At the HSE06+D3(BJ) level, AuSH (P-1) (remark: without LO-TO splitting) shows a highest zone-center phonon of 4110 cm⁻¹.
At the r2SCAN+D3(BJ) level, LiIrSe2 (R-3m) (in the unit cell of LiIrS2) (remark: doubtful) shows a static dielectric constant of 18.6.
According to DFT-PBEsol, Ga2Al2P3N (P3m1) has a volume of 17.9 Å³ per atom.
At the PET-OMat-S (machine-learned potential) level, Rb2KInBr4 (P2/m) shows a formation energy of -1.60 eV per atom.
According to PET-MAD-S 1.6 (machine-learned potential), Ga3Al2AsSb4 (R3m) (uniaxial strain ∥ [0001]: -2.4%) has a lowest optical phonon at the zone centre (negative if imaginary) of 32.64 cm⁻¹.
According to r2SCAN+rVV10, Na2AuCoO4 (Cm) has a magnetic moment of 0.00 μB per atom.
At the PET-OMat-S (machine-learned potential) level, HfNb2C2N (P3m1) shows an elastic constant C44 of 178.7 GPa, a Poisson's ratio (Hill average) of 0.248, a longitudinal speed of sound in a polycrystal of 6.984 km/s, a transverse speed of sound in a polycrystal of 4.045 km/s and an elastic Debye temperature of 589.8 K.
At the MACE-MPA-0 (machine-learned potential) level, Rb2CaThO4 (P2/m) (remark: without LO-TO splitting) shows a highest zone-center phonon of 495 cm⁻¹.
According to DFT-HSE06, Na4SeS3 (P3m1) has a density of 2.396 g/cm³, a mean distance to the nearest neighbour of 2.564 Å, a lattice constant a of 4.532 Å, a lattice constant c of 10.41 Å, a mean distance from Se to its nearest neighbour of 2.289 Å and a mean distance from S to its nearest neighbour of 2.192 Å.
According to DFT-PBEsol, ZnHf4InC2 (P-6m2) has a density of states within about 0.2 eV of the Fermi level of 0.558 states/eV per atom, a shear modulus (Hill average) of 76.60 GPa, a Young's modulus (Hill average) of 193.4 GPa, an elastic constant C11 of 282.0 GPa, an elastic constant C12 of 84.04 GPa and an elastic constant C13 of 65.32 GPa.
According to rVV10, Mo3S4Se2 (Cm) (in the unit cell of Hf3S4Se2) has a magnetic moment of 0.16 μB per atom.
At the DFT-r2SCAN level, Ca3PtO4 (I4/mmm) (remark: doubtful) shows a hole mass (harmonic mean over directions) of 1.912 m_e.
At the AM05 level, B2NP (P-4m2) (at a pressure of 4 GPa) shows a volume of 8.5 Å³ per atom.
According to vdW-DF2, Si3C (P-3m1) (+3% uniaxial strain along [11-20]) has a volume of 16.2 Å³ per atom.
At the DFT-PBEsol level, LaPtAsF (P4/nmm) shows a volume of 17.5 Å³ per atom.
At the HISS level, Pb4Cd2Se3S3 (C2) (remark: doubtful: it includes the strain energy of another functional's geometry) shows an energy of mixing from Pb2CdS3 and Pb2CdSe3 in the Immm structure of 6.608 meV/atom.
Experimentally, BN (F-43m) at ambient pressure has a volume of 5.91 Å³/atom (diffraction). According to optB86b-vdW, BN (P-6m2) (at a pressure of 1.5 GPa) has a volume of 8.5 Å³ per atom.
According to rVV10, Li2MgBr4 (Cmmm) (+0.75% [100]/[001] shear strain) has a theoretical smallest direct gap of 4.226 eV.
According to DFT-r2SCAN, LuHfZr2N (P4/mmm) has a formation energy of -0.71 eV per atom.
According to DFT-HSE06, IrCuZnAl (I-4m2) (remark: without LO-TO splitting) has a highest zone-center phonon of 296 cm⁻¹.
At the BLYP level, RuCuP (F-43m) (in the unit cell of RuPdP) shows a density of states within about 0.2 eV of the Fermi level of 0.606 states/eV per atom and a mean Fermi velocity of 5.427 10⁵ m/s.
At the PBEsol+D3(BJ) level, AuCN (P6mm) (remark: doubtful: the gap is so narrow that the bands may be crossed or inverted) shows a theoretical smallest direct gap of 0.611 eV.
At the DFT-r2SCAN level, KBaGaO3 (C2/m) shows an electron effective mass of 0.55 electron masses.
At the DFT (LDA) level, W2Mo2Te5Se3 (Pm) shows a hole mass (harmonic mean over directions) of 1.493 m_e.